Q: What does HSE12 give for SnSiSSe3 [P21/m] (in the SnGeSSe3 lattice)?
A: The calculated energy gap is 1.65 eV.

Task: estimate the LDA result for Zr5Se6Te4 [P-3m1] (-0.5% biaxial strain in the (0001) plane).
Answer: calculated energy gap 0.00 eV

Task: estimate the rev-vdW-DF2 result for Mo2O2ICl7 [P1] ((100) biaxial strain, ε = +0.75%).
Answer: calculated energy gap 0.61 eV

In experiments on Sr2PbO4 (Pbam), the optical gap is 1.75 eV (roughly, at room temperature, by diffuse reflectance, on a powder).
Q: What does B3PW91 give for Sr2PbO4 [I4/mmm]?
A: The calculated energy gap is 2.85 eV.

Task: estimate the N12 result for GaIn3N3Sb [P3m1] (uniaxial strain ∥ [0001]: +1%).
Answer: calculated energy gap 0.00 eV

In experiments on InAs (phase not stated), the band gap is 0.36 eV (typical value).
Q: What does BLYP give for indium monoarsenide [P63/mmc]?
A: The calculated energy gap is 0.00 eV.

Q: What does LDA give for Hg5S3Se2 [Cm] ([010] axis strained by +2.4%, remaining dimensions unchanged)?
A: The calculated energy gap is 0.00 eV.

Q: What does DSH give for SeS [P1] (+3% biaxial strain in the (001) plane)?
A: The calculated energy gap is 3.37 eV.

Task: estimate the PBEsol result for TiHfSi2O8 [P3] (in the HfGeSi2O8 lattice).
Answer: calculated energy gap 4.41 eV

Task: estimate the HSE06 result for TaSbRh6 [P4/mmm] ([110] axis strained by -3.6%, remaining dimensions unchanged).
Answer: calculated energy gap 0.00 eV

Task: estimate the DSH+SOC result for Zr3Pt2NiGe3 [P3m1] (-1% biaxial strain in the (11-20) plane).
Answer: calculated energy gap 0.83 eV

Q: What does HSEsol give for Pd4NbTa [Cmmm]?
A: The calculated energy gap is 0.00 eV.

Task: estimate the HSE06+D3 result for CS14 [R-3m].
Answer: calculated energy gap 3.63 eV

Q: What does r2SCAN+D3(BJ) give for sulfur(IV) oxide [P42/mbc]?
A: The calculated energy gap is 4.66 eV.

Q: What does evGW@r2SCAN give for Zn3Cd2MgS6 [P3m1]?
A: The calculated energy gap is 3.06 eV.

Task: estimate the LDA result for Si7C [Pmm2] (in the Ge7C lattice).
Answer: calculated energy gap 0.00 eV

Task: estimate the LDA result for AuCa4O5 [I4/m].
Answer: calculated energy gap 0.00 eV

Task: estimate the mBEEF result for Ti2AsPSe8 [C2/m] ((001) biaxial strain, ε = -1.2%).
Answer: calculated energy gap 0.00 eV

Q: What does HSE12s give for InPd2Ta [P4/mmm]?
A: The calculated energy gap is 0.00 eV.

Task: estimate the HSE06 result for LaErAg2Si2 [P-3m1].
Answer: calculated energy gap 0.00 eV

In the lab, unstrained GeO2 (rutile, P42/mnm) shows a band gap of 4.68 eV.
Q: What does HSE06 give for alpha-PbO2-type germanium oxide ((010) biaxial strain, ε∥ = -3%, ε⊥ = 0)?
A: The calculated energy gap is 5.01 eV.

Q: What does rSCAN give for HgPbBaO2Cl2 [Cm]?
A: The calculated energy gap is 3.20 eV.

Task: estimate the HSE06@PBE result for AlGa2PAs2 [Imm2].
Answer: calculated energy gap 1.96 eV

Task: estimate the r2SCAN0 result for Zr3Hf3Y4O18 [Cm].
Answer: calculated energy gap 5.60 eV

Task: estimate the LDA result for MgIn2SiSn2 [Ibam] (in the MgIn2GaSn2 lattice).
Answer: calculated energy gap 0.00 eV

Task: estimate the PBEsol result for Sr4PbSnS6 [C2/m].
Answer: calculated energy gap 1.75 eV

In the lab, Cu3TaSe4 (P-43m) shows a band gap of 2.36 eV (powder, optical measurement).
Q: What does HSE06 give for copper tantalum selenide [I-42m]?
A: The calculated energy gap is 1.22 eV.

Q: What does PBEsol give for CrV2P6 [P6/mmm]?
A: The calculated energy gap is 0.00 eV.

Task: estimate the HSE06 result for Li6PO5Cl [F-43m].
Answer: calculated energy gap 7.32 eV

Q: What does HSE06 give for HgPb3S2Se2 [R3m]?
A: The calculated energy gap is 1.24 eV.

Task: estimate the r²SCAN result for AlIn7Sb8 [Amm2] (uniaxial strain ∥ [010]: -3%).
Answer: calculated energy gap 0.17 eV

Task: estimate the LDA result for NbCu3Al [Cmcm].
Answer: calculated energy gap 0.00 eV